Simulation summary

Task: estimate the r²SCAN result for BaGa₂IrRh (#119) (remark: doubtful).
Answer: Drude plasma energy (along c) 1.953 eV and resistivity times mean free path, ρλ (along c) 51.04 10⁻¹⁶ Ω m²

Q: What does vdW-DF3-opt1 give for PdPtGe (P63mc)?
A: The volume is 15.8 Å³/atom.

Q: What does rev-vdW-DF2 give for YZr₃ (#25)?
A: The volume is 24.7 Å³/atom.

Task: estimate the GGA-PBEsol result for Co₂DyTi₂ (#139).
Answer: magnetic moment 0.97 μB/atom

Q: What does r²SCAN+D3(BJ) give for Sc2SiGeSe6 (R3) (-4.5% biaxial strain in the (0001) plane, other dimensions held)?
A: The energy relative to the unstrained cell is 43.58 meV/atom and the mean in-plane stress, positive in tension is -6.945 GPa.

Q: What does r²SCAN give for CaCd₂O₄Zn (#74)?
A: The volume is 12.4 Å³/atom.

Task: estimate the r²SCAN+SOC result for Ga₅IrZr₃ (#189).
Answer: volume 17.3 Å³/atom

Task: estimate the r²SCAN result for CrMo₄Nb₃ (#123) (on the lattice of Nb3TiMo4).
Answer: lowest optical phonon at the zone centre (negative if imaginary) 56.96 cm⁻¹

Q: What does r²SCAN-L give for zinc-blende cadmium(II) selenide (#216) (-2% biaxial strain in the (110) plane)?
A: The volume is 28.7 Å³/atom.
Experimentally, unstrained CdSe (P63mc) has a volume of 28.05 Å³/atom (diffraction).

Task: estimate the DFT-LDA result for Cs2AgAs (Cmcm) (+3% biaxial strain in the (001) plane).
Answer: calculated band gap 0.86 eV

Task: estimate the GGA-PBEsol result for HgLi₂SeSnTe₃ (#8).
Answer: volume 30.2 Å³/atom

Q: What does EAM (force field) give for Cu₄NiTa (#216)?
A: The volume is 12.6 Å³/atom.

Q: What does GGA-PBEsol give for WMoCo2 (Cmmm) (remark: doubtful)?
A: The mean Fermi velocity is 4.558 10⁵ m/s.

Q: What does vdW-DF3-opt1 give for Ba₂O₈Sn₃ (#12)?
A: The electron effective mass is 0.36 m_e.

Task: estimate the PET-OMat-S (machine-learned potential) result for Ti3Al3Si2C4 (P-3m1).
Answer: lowest optical phonon at the zone centre (negative if imaginary) 35.96 cm⁻¹

Q: What does BEEF-vdW give for C₄Nb₂TaTi (#156)?
A: The formation energy is -0.21 eV/atom.

Task: estimate the GGA-PBEsol result for HgNb₃ (#223).
Answer: Poisson's ratio (Hill average) 0.391, longitudinal speed of sound in a polycrystal 4.603 km/s, transverse speed of sound in a polycrystal 1.947 km/s and elastic Debye temperature 250.6 K

Task: estimate the GGA-PBEsol result for Ge₃O₉SiSn (#5) (remark: doubtful).
Answer: electron effective mass 1.26 m_e

Task: estimate the HSE result for Cd₅Zn (#187) (on the lattice of Mg5Zn).
Answer: calculated band gap 0.00 eV

Task: estimate the rSCAN result for Ir₇Ta (#225).
Answer: density of states within about 0.2 eV of the Fermi level 0.774 states/eV per atom

Q: What does DFT-LDA give for VNiSb (F-43m) (at 2.5 GPa)?
A: The density of states within about 0.2 eV of the Fermi level is 1.050 states/eV per atom, the mean Fermi velocity is 1.230 10⁵ m/s, the spin polarisation near the Fermi level is 77.90 % and the largest spin moment on one atom is 1.576 μB.

Task: estimate the GGA-PBEsol result for BCIn₂Zr₄ (#164).
Answer: elastic constant C33 208.2 GPa, elastic constant C44 63.39 GPa, Poisson's ratio (Hill average) 0.240, longitudinal speed of sound in a polycrystal 5.533 km/s, transverse speed of sound in a polycrystal 3.237 km/s and elastic Debye temperature 403.8 K

Task: estimate the HISS result for GaLu₂Ni₂ (#71).
Answer: calculated band gap 0.00 eV

Task: estimate the HSE result for BaLi₃ (#47) (on the lattice of BaMg3) (remark: doubtful).
Answer: density of states within about 0.2 eV of the Fermi level 0.743 states/eV per atom and mean Fermi velocity 3.867 10⁵ m/s